TaVCN in P31m, +0.75% uniaxial strain along [11-20] by r²SCAN => volume per atom 10.1 A^3/atom
Ag₃Pt in No. 221 by r²SCAN => volume per atom 16.7 A^3/atom
WMo in Cmmm, -2% biaxial strain in the (100) plane by PBE => volume per atom 15.6 A^3/atom
tetragonal MgO₆Sr₂W, -1% (001) biaxial strain by PET-OMAD-S (machine-learned potential) => volume per atom 12.1 A^3/atom
K5BaCrAs4 in Cc by PBE => volume per atom 33.9 A^3/atom
Ca₃CoGdO₆ in No. 167 by PBE+U => volume per atom 12.6 A^3/atom
CoHf₂Ni₂Si₄ in No. 44, under an applied pressure of 6 GPa by PET-OMat-S (machine-learned potential) => volume per atom 14.2 A^3/atom
ordered Sr₀.₅Ba₀.₅H₂ in No. 123 by AM05 => volume per atom 18.7 A^3/atom
Bi2Ga2Al2Se9 in Pbam by MACE-MPA-0 (machine-learned potential) => volume per atom 28.6 A^3/atom
GeS₄Y₂ in No. 119 by PBE => volume per atom 23.8 A^3/atom
ordered Mg₀.₅Cd₀.₅O in No. 129 by LDA => volume per atom 11.3 A^3/atom
ordered Sn₀.₅Si₀.₅O₂ in No. 187 by rigid-ion Morse (force field) => volume per atom 22.5 A^3/atom
ordered Na₀.₅Li₀.₅WO₂ in No. 12 by PET-OMat-S (machine-learned potential) => volume per atom 10.9 A^3/atom
Li3CoNi4O8 in C2/m by PBE+U => volume per atom 8.7 A^3/atom
CrN₅Ti₄ in No. 71 by SevenNet-0 (machine-learned potential) => volume per atom 9.5 A^3/atom
In2GaAs3 in P63mc, -1% biaxial strain in the (0001) plane by PET-MAD-S 1.6 (machine-learned potential) => volume per atom 26.2 A^3/atom
Al₂CoO₄ in No. 227, +1.2% (001) biaxial strain by PBEsol => volume per atom 9.5 A^3/atom
AlN in No. 194 by rev-vdW-DF2 => volume per atom 15.5 A^3/atom [experiment: AlN (P63mc): volume = 10.43 Å³/atom (diffraction)]
ordered WS₀.₇₅Te₁.₂₅ in No. 6, under uniaxial strain of +2% in the [010] direction by r2SCAN+D3(BJ) => volume per atom 24.1 A^3/atom
BiIn in No. 129 by LDA => volume per atom 28.9 A^3/atom [experiment: volume = 29.88 Å³/atom (diffraction)]
Cd₂GeLi₄PbS₈ in No. 6, under an applied pressure of 0.5 GPa by PET-MAD-S 1.6 (machine-learned potential) => volume per atom 22.2 A^3/atom
Mo in No. 229 by r²SCAN => volume per atom 15.6 A^3/atom [experiment: volume = 15.57 Å³/atom (diffraction)]
TaW3S8 in Pmm2, -1% biaxial strain in the (010) plane by PBE+D3(BJ) => volume per atom 17.4 A^3/atom
hcp Ag in No. 194 by AM05 => volume per atom 16.7 A^3/atom [experiment: volume = 17.81 Å³/atom (diffraction)]